Calculated properties

crystal & space group & case & experiment & theory & result \\
\hline
Mo$_2$N$_5$W$_3$ & Amm2 & ε$_{biax}$ = -0.8% in the (100) plane & - & DFT-PBEsol & cell length a 2.871 Å; b-axis lattice constant 2.820 Å; c lattice constant 24.46 Å; ρ$_{calc}$ 13.65 g cm⁻³; avg. NN distance r$_{NN}$ 2.161 Å; shortest N–neighbor distance in the first coordination shell 2.146 Å \\
Ga$_4$SSe$_2$Te & R3m & ε$_{biax}$ = +3% in the (0001) plane & - & PBE+D3(BJ) & cell length a 3.928 Å; c lattice constant 46.48 Å; ρ$_{calc}$ 4.783 g cm⁻³; avg. NN distance r$_{NN}$ 2.490 Å; shortest Ga–neighbor distance in the first coordination shell 2.441 Å; distance from Ga to its farthest first-shell neighbor 2.635 Å \\
NbO$_4$W & Cmmm & - & - & DFT-PBEsol & cell length a 6.977 Å; b-axis lattice constant 7.038 Å; c lattice constant 2.762 Å; ρ$_{calc}$ 8.344 g cm⁻³; avg. NN distance r$_{NN}$ 1.990 Å; shortest O–neighbor distance in the first coordination shell 1.950 Å \\
HfNb$_2$O$_8$Ti & Pm & uniaxial [100] strain of +1.2% & - & DFT (r2SCAN) & cell length a 4.856 Å; b-axis lattice constant 3.033 Å; c lattice constant 9.512 Å; ρ$_{calc}$ 6.403 g cm⁻³; avg. NN distance r$_{NN}$ 1.996 Å; shortest Ti–neighbor distance in the first coordination shell 1.952 Å \\
HfN$_6$Ti$_4$Zr & C2 & - & - & DFT-PBEsol & cell length a 5.297 Å; b-axis lattice constant 9.189 Å; c lattice constant 5.299 Å; ρ$_{calc}$ 7.442 g cm⁻³; avg. NN distance r$_{NN}$ 2.122 Å; conventional unit-cell parameter β 109.4 ° \\
BiSbSe$_3$ & C2/m & - & - & PBE+D3(BJ) & cell length a 14.58 Å; b-axis lattice constant 3.997 Å; c lattice constant 9.185 Å; ρ$_{calc}$ 7.060 g cm⁻³; avg. NN distance r$_{NN}$ 2.715 Å; conventional unit-cell parameter β 93.73 ° \\
Ge$_3$Si$_3$Sn$_2$ & P3m1 & - & - & DFT-PBE & cell length a 4.124 Å; c lattice constant 13.72 Å; ρ$_{calc}$ 4.433 g cm⁻³; avg. NN distance r$_{NN}$ 2.500 Å \\
CaF2 & Fm-3m & - & a = 5.463 Å, density 3.186 g/cm³ (fluorite, from X-ray cell) & DFT-PBEsol & cell length a 5.421 Å; ρ$_{calc}$ 3.256 g cm⁻³; avg. NN distance r$_{NN}$ 2.347 Å \\
C$_2$EuRe & Cmcm & - & - & PBE+U & cell length a 3.465 Å; b-axis lattice constant 12.47 Å; c lattice constant 5.938 Å \\
In4Al2P3Sb3 & Cm & - & - & DFT (r2SCAN) & cell length a 15.85 Å; b-axis lattice constant 4.277 Å; c lattice constant 10.34 Å; ρ$_{calc}$ 4.787 g cm⁻³; avg. NN distance r$_{NN}$ 2.570 Å; conventional unit-cell parameter β 106.0 ° \\
Ni2GeSi & P21/m & +2.4% biaxial strain in the (001) plane & - & DFT-PBEsol & cell length a 5.354 Å; b-axis lattice constant 3.452 Å; c lattice constant 5.515 Å; ρ$_{calc}$ 7.107 g cm⁻³; avg. NN distance r$_{NN}$ 2.308 Å; shortest Si–neighbor distance in the first coordination shell 2.283 Å \\
Ga2AlPAs2 & Pm & - & - & DFT-PBEsol & cell length a 6.845 Å; b-axis lattice constant 3.959 Å; c lattice constant 9.692 Å; ρ$_{calc}$ 4.391 g cm⁻³; avg. NN distance r$_{NN}$ 2.403 Å; conventional unit-cell parameter β 90.07 ° \\
Hf$_3$N$_7$Ti$_4$ & Immm & - & - & DFT-PBE & cell length a 3.108 Å; b-axis lattice constant 4.386 Å; c lattice constant 21.76 Å; ρ$_{calc}$ 9.238 g cm⁻³; avg. NN distance r$_{NN}$ 2.159 Å; shortest N–neighbor distance in the first coordination shell 2.127 Å \\
AgCrHfS$_4$ & P2/m & uniaxial [100] strain of +0.8% & - & DFT-PBEsol & cell length a 6.054 Å; b-axis lattice constant 3.533 Å; c lattice constant 6.333 Å; ρ$_{calc}$ 5.722 g cm⁻³; avg. NN distance r$_{NN}$ 2.459 Å; shortest Hf–neighbor distance in the first coordination shell 2.510 Å \\
Cd$_3$S$_2$Se & P3m1 & uniaxial [0001] strain of -1% & - & DFT-PBEsol & cell length a 4.196 Å; c lattice constant 20.31 Å; ρ$_{calc}$ 5.151 g cm⁻³; avg. NN distance r$_{NN}$ 2.544 Å; shortest Se–neighbor distance in the first coordination shell 2.603 Å; distance from Se to its farthest first-shell neighbor 2.628 Å \\
C$_4$Si$_3$Ti & P3m1 & under 4.5 GPa pressure & - & DFT-PBEsol & cell length a 3.098 Å; c lattice constant 20.59 Å; ρ$_{calc}$ 3.496 g cm⁻³; avg. NN distance r$_{NN}$ 1.895 Å; shortest Ti–neighbor distance in the first coordination shell 1.950 Å; distance from Ti to its farthest first-shell neighbor 2.056 Å \\
As$_2$CaMg$_2$ & P$\bar{3}$m1 & - & a = 4.34, c = 7.13 Å (CaAl2Si2 type, trigonal, literature diffraction), density 3.4 g/cm³ (Al2CaSi2 type, X-ray density) & DFT-PBEsol & cell length a 4.338 Å; c lattice constant 7.041 Å; ρ$_{calc}$ 3.453 g cm⁻³; avg. NN distance r$_{NN}$ 2.722 Å; shortest As–neighbor distance in the first coordination shell 2.640 Å; distance from As to its farthest first-shell neighbor 3.048 Å \\
PbSeSnTe & P4/mmm & under 1 GPa pressure & - & DFT (LDA) & cell length a 4.328 Å; c lattice constant 6.092 Å; ρ$_{calc}$ 7.749 g cm⁻³; avg. NN distance r$_{NN}$ 3.046 Å; shortest Te–neighbor distance in the first coordination shell 3.046 Å; distance from Te to its farthest first-shell neighbor 3.060 Å \\
AlInSb$_2$ & P$\bar{4}$m2 & ε$_{biax}$ = -2.25% in the (001) plane & - & DFT-PBEsol & cell length a 4.372 Å; c lattice constant 6.452 Å; ρ$_{calc}$ 5.188 g cm⁻³; avg. NN distance r$_{NN}$ 2.688 Å; shortest Al–neighbor distance in the first coordination shell 2.658 Å; distance from Al to its farthest first-shell neighbor 2.658 Å \\
Mo$_3$NbS$_7$Se & Pm & ε$_{biax}$ = -3% in the (001) plane & - & r²SCAN+D3(BJ) & cell length a 5.431 Å; b-axis lattice constant 3.135 Å; c lattice constant 12.39 Å; ρ$_{calc}$ 5.385 g cm⁻³; avg. NN distance r$_{NN}$ 2.401 Å; shortest Mo–neighbor distance in the first coordination shell 2.382 Å \\
C$_4$NbW$_3$ & Imm2 & - & - & DFT-PBE & cell length a 2.948 Å; b-axis lattice constant 11.43 Å; c lattice constant 5.121 Å; ρ$_{calc}$ 13.32 g cm⁻³; avg. NN distance r$_{NN}$ 2.204 Å; shortest C–neighbor distance in the first coordination shell 2.185 Å \\
Se$_5$Te$_4$ & P1 & P1 ordered phase, 89% dissimilar pairs & - & DFT-PBEsol & cell length a 6.882 Å; b-axis lattice constant 6.913 Å; c lattice constant 6.934 Å; ρ$_{calc}$ 6.041 g cm⁻³; avg. NN distance r$_{NN}$ 2.612 Å \\
AsNbO$_{10}$Ta$_2$ & Amm2 & ε$_{biax}$ = +3% in the (001) plane & - & DFT-PBE & cell length a 7.234 Å; b-axis lattice constant 7.245 Å; c lattice constant 9.106 Å; ρ$_{calc}$ 4.800 g cm⁻³; avg. NN distance r$_{NN}$ 1.830 Å; shortest O–neighbor distance in the first coordination shell 1.726 Å \\
HfSSe & P3m1 & +1% biaxial strain in the (0001) plane & - & PBE+D3(BJ) & cell length a 3.692 Å; c lattice constant 5.901 Å; ρ$_{calc}$ 6.900 g cm⁻³; avg. NN distance r$_{NN}$ 2.586 Å; shortest Hf–neighbor distance in the first coordination shell 2.542 Å; distance from Hf to its farthest first-shell neighbor 2.676 Å \\